compound, space group, system, expt., theory, remark, result
2H-SiC, "P63mc, #186", "neutral silicon vacancy, supercell size: 48 atoms", -, DFT-PBEsol, -, average outward movement of the atoms coordinating the defect site 0.153 Å; largest host-atom relaxation distance 0.164 Å
GaBP2, Pmc21, -, -, PET-MAD-S 1.6 (machine-learned potential), -, volume 15.6 Å^3/atom
PbZnSSe, "P63mc, #186", -, -, DFT-r2SCAN, -, volume 25.7 Å^3/atom
ScPb2TaO6, "Amm2, #38", "neutral oxygen self-interstitial, supercell size: 30 atoms", -, DFT-PBEsol, -, largest host-atom relaxation distance 0.743 Å
LaIrGe3, "I4mm, #107", -, "a = 4.434 Å (single crystal, 300 K, single-crystal X-ray diffraction)", DFT-PBE, -, unit-cell parameter a 4.474 Å; lattice parameter c 10.17 Å
Zn3CdSe2STe, "Pmm2, #25", -, -, HSE06+D3(BJ), doubtful: it includes the strain energy of another functional's geometry, ΔE_mix vs. Pmm2 Cd4Se2STe and Pmm2 Zn4Se2STe -0.796 meV per atom
GaAlNAs(11-20), "P3m1, #156", 5.3 Å thick layer, -, DFT-PBEsol, -, ionization energy 5.03 eV
InGaCuO4, "R3m, #160", -, -, DFT-PBEsol, -, magnetization M 0.14 μ_B/atom
Zn6S4SeTe, P3m1, -, -, HSE06@PBE, -, theoretical widest gap in the density of states around EF 1.152 eV; theoretical ε(lowest unoccupied) − ε(highest occupied) 1.152 eV
WMoSi4, C2/m, "(100) surface, 15.6 Å film", -, DFT (LDA), -, WF 4.65 eV
PtSn4, Ccce, "(110) surface, 11.2 Å film", -, DFT-r2SCAN, -, surface energy σ 0.63 J m-2
tetragonal LaOCl(100), "P4/nmm, #129", 6.1 Å thick layer, -, DFT-PBE, doubtful: it includes the strain energy of another functional's geometry, surface energy σ 0.79 J m-2
Sc3Sb5Te12, -, sheet, -, DFT-PBE, -, mean nearest-neighbour distance 2.945 Å; distance between the outermost atomic planes 7.413 Å; unit-cell parameter a 8.488 Å; unit-cell edge length b 14.80 Å; average distance d_avg from Sc to the 6 nearest atoms 2.981 Å; average distance d_avg from Sb to the 6 nearest atoms 3.099 Å
ZnSiO3, Imm2, "N substituting for O (site 4 of 4), 16.7% N", -, DFT-PBEsol, -, cell spin magnetic moment 1 μ_B; largest atomic spin magnetic moment 0.460 μ_B
W2SSe3, P3m1, "neutral S interstitial, 24-atom cell", -, PBE+D3(BJ), -, theoretical widest gap in the density of states around EF 0.461 eV; theoretical ε(lowest unoccupied) − ε(highest occupied) 0.461 eV
InGaScAl3N6, "Cm, #8", -, -, PET-OMat-S (machine-learned potential), -, volume 12.2 Å^3/atom